Within r²SCAN+D3(BJ), Ag replacing Si (Ag_{Si}) (site 1 of 2) in SiSe2 (P2_1/c) (Ag doping level: 6.25%) is found to have a net spin magnetization integrated over the cell of 1 μ_B and a max. atomic spin moment ms of 0.178 μ_B. a (101)-oriented SnHf4Ge surface (P4/mcc) (4.2 Å thick) was studied in r2SCAN, where its mean density of states in a window of roughly ±0.2 eV centred on EF equals 1.108 states/eV per atom. Al2GaTi3 (C2/m) was studied in SevenNet-0 (machine-learned potential), where its Voigt–Reuss–Hill shear modulus equals 26.13 GPa, its VRH-averaged elastic modulus E equals 72.90 GPa, its Poisson's ratio (Hill) equals 0.395, its speed of sound (longitudinal, polycrystalline) equals 5.707 km s⁻¹, its polycrystalline transverse sound velocity equals 2.378 km s⁻¹ and its Debye temperature (elastic) equals 317.8 K. Within OFR2, AuAgBa2Sb2 (P-6m2) is found to have a mean density of states in a window of roughly ±0.4 eV centred on EF of 0.106 states/eV per atom. Within HSE06, Cd2AgCu3Ge2Se4Te4 (P1) is found to have an atomic volume of 26.8 Å^3/atom. The (001) surface of Cu2ZrS3 (C2/m) (12.8 Å film) was studied in HSE06, where its E_vac − E_VBM equals 5.28 eV. Within HSE12, a (110)-oriented AlCuNiNb surface (F-43m) (4.2 Å thick) is found to have a computed electronic band gap of 0.00 eV. MoZnN2 (P6_3/mmc) was studied in PBEsol, where its elastic stiffness constant C33 equals 479.5 GPa, its elastic stiffness constant C44 equals 61.46 GPa, its Poisson's ratio (Hill) equals 0.318, its speed of sound (longitudinal, polycrystalline) equals 7.247 km s⁻¹, its polycrystalline transverse sound velocity equals 3.744 km s⁻¹ and its Debye temperature (elastic) equals 586.2 K. a (110)-oriented Ni2MnSc3 surface (P4/mmm) (8.8 Å thick) was studied in PBEsol, where its work function φ equals 3.48 eV. Within LDA, the (010) surface of CaLa2Zn (Immm) (10.8 Å film) is found to have a mean density of states in a window of roughly ±0.2 eV centred on EF of 1.317 states/eV per atom. a (100)-oriented SnCu2Sc2 surface (P4/mbm) (7.1 Å thick) was studied in PBEsol, where its work function φ equals 3.59 eV. Within PBEsol, Pt2NiTe6 (P-31m) is found to have a computed electronic band gap of 0.00 eV. Within vdW-DF2, a neutral missing F atom (v_{F}) in RuBaO4F (C2/m) (28-site supercell) is found to have a computed largest Eg near the Fermi energy of 1.972 eV and a computed occupied-unoccupied gap of 0.000 eV. Within r²SCAN+SOC, Au substituting for Zn in Ca2Zn3Al (P63/mmc) (1 in 18) (remark: doubtful: it includes the strain energy of another functional's geometry) is found to have a ΔE_sub of -1.09 eV. Within HSE06+D3, a sheet of MgMoO4 (C2/c) (2 layers) is found to have a mean nearest-neighbour distance of 1.825 angstrom, a thickness between the outermost atoms of 10.65 angstrom and a mean spacing of neighbouring layers of 6.266 angstrom. A neutral Ti vacancy in Zr5TiZn4 (P4/mmm) (40-atom cell) was studied in vdW-DF3-opt1, where its mean density of states in a window of roughly ±0.4 eV centred on EF equals 0.892 states/eV per atom. As measured, bulk InCd2CuSe4 (alloy, F-43m) has a band gap of 1.05 eV. a (010)-oriented InCd2CuSe4 surface (Cm) (6.3 Å thick) was studied in HSE06, where its computed electronic band gap equals 1.45 eV. Neutral Ge on the Al site (Ge_{Al}) in AlYGe (I4/mmm) (30-site supercell) was studied in PBEsol, where its mean density of states in a window of roughly ±0.4 eV centred on EF equals 0.419 states/eV per atom. Ba substituting for Ca in CaNbRh (P4/nmm) (1 in 8) was studied in SOGGA, where its ΔE_sub equals 0.70 eV. Li replacing Pd (Li_{Pd}) in InAgPdRh (F-43m) (1/8 substitution) was studied in r2SCAN, where its mean density of states in a window of roughly ±0.4 eV centred on EF equals 0.312 states/eV per atom. Be replacing Ge (Be_{Ge}) (site 2 of 2) in α-Ge3N4 (1/12 substitution) was studied in r2SCAN (remark: doubtful), where its max. atomic spin moment ms equals 0.547 μ_B. Within r²SCAN+D3(BJ), Sb3Se4 (C2/m) (remark: doubtful: the cell's symmetry or starting geometry may have kept it from a lower structure) is found to have a lattice parameter a of 7.467 angstrom, a lattice constant b of 3.902 angstrom, a c of 12.95 angstrom, a density of 6.039 g/cm^3, a conventional unit cell angle β of 96.96 degrees and a mean spacing of neighbouring layers of 12.86 angstrom. A neutral missing Ge atom (v_{Ge}) in WGeAs (C2/m) (36-atom supercell, elemental reference states) was studied in HSE06 (remark: doubtful: it includes the strain energy of another functional's geometry), where its E_form equals 3.48 eV. Within PBEsol, Ni2PtRh5 (Cm) is found to have an atomic volume of 13.1 Å^3/atom. Al3CoLa3Si2 (P-62m) was studied in PET-OMat-S (machine-learned potential), where its bulk elastic modulus equals 75 GPa. Within r2SCAN, Zr replacing Y (Zr_{Y}) in CuY2Se (R-3m) (1/14 substitution) is found to have a lattice parameter a of 3.904 angstrom, a c of 21.24 angstrom, an average nearest-neighbor distance at the 6-coordinate dopant site of 2.649 angstrom and a volume change per atom of -1.825 %. Neutral Pt on the Mg site (Pt_{Mg}) in Pt2IrY3Mg3 (P31m) (27-atom supercell, elemental reference states) was studied in HSE06 (remark: doubtful: it includes the strain energy of another functional's geometry), where its E_form equals -0.69 eV. Within PET-OMAD-S (machine-learned potential), Zn2PN3 (Cmc21) is found to have a bulk elastic modulus of 184 GPa. Within r2SCAN, a (100)-oriented MgSeO3 surface (Pnma) (5.9 Å thick) is found to have a surface energy of 0.65 J m⁻². Within r²SCAN+D3(BJ), an atomically thin sheet of GaSe2 (P-1) (2-layer-thick film) is found to have an effective mass of electrons of 0.30 m_0. Within PBEsol, a (100)-oriented Mn2PrGe2 surface (I4/mmm) (3.9 Å thick) is found to have a surface energy of 1.79 J m⁻². Within HSE06, a (010)-oriented PtPdRb2O4 surface (Amm2) (9.7 Å thick) is found to have a mean density of states in a window of roughly ±0.2 eV centred on EF of 0.499 states/eV per atom.